Computed values

Experimentally, unstrained SiO2 (C2221) has a volume of 15.08 Å³/atom (diffraction). We ran DFT-r2SCAN on SiO2 [C2221] (+1.5% uniaxial strain along [001]) and found that its volume is 15.1 Å³ per atom.
We ran DFT-HSE06 on SrLiAs [P6_3/mmc] and found that its elastic Debye temperature is 343.8 K.
When Hg8S3SeTe4 [P3m1] is calculated with Stillinger-Weber (force field), the bulk modulus is 50 GPa.
We ran DFT-r2SCAN on Zr2AlN [R-3m] (on the lattice of Ti2AlN) and found that its resistivity times mean free path, ρλ (in the basal plane) is 14.05 10⁻¹⁶ Ω m² and its resistivity times mean free path, ρλ (along c) is 16.00 10⁻¹⁶ Ω m².
When YWO4 [Cmmm] (-3% biaxial strain in the (001) plane) is calculated with DFT-r2SCAN, the longest distance from O to its first shell of neighbours is 2.317 Å and the strain normal to the (001) plane is 2.246 %.
When CdZnSeTe [R3m] (+0.8% biaxial strain in the (10-10) plane) is calculated with Stillinger-Weber (force field), the energy relative to the unstrained cell is 1.098 meV/atom and the mean in-plane stress, positive in tension is 0.785 GPa.
When BeS (ZnS type, F-43m) is measured, the density is 2.36 g/cm³. When wurtzite beryllium sulfide is calculated with DFT-r2SCAN, the lattice constant a is 3.434 Å, the lattice constant c is 5.661 Å, the density is 2.359 g/cm³, the mean distance to the nearest neighbour is 2.107 Å and the shortest distance from Be to another atom is 2.107 Å.
When Zr2TiSe3H3I3 [Cm] is calculated with rVV10, the volume is 20.6 Å³ per atom.
We ran DFT-PBEsol on Lu2Sn2O7 [C2/m] and found that its mean electronic relative permittivity is 3.811 and its long-wavelength refractive index (mean over directions) is 1.952.
When SrGaInS4 [P4/nbm] is calculated with r²SCAN+rVV10, the computed smallest direct gap is 3.120 eV.
When MgCd2ZnS4 [Pm] is calculated with DFT-HSE06, the highest zone-centre vibration of the computed cell is 348.6 cm⁻¹.
We ran SevenNet-l3i5 (machine-learned potential) on GeHfO4 [C2221] and found that its formation energy is -2.48 eV per atom.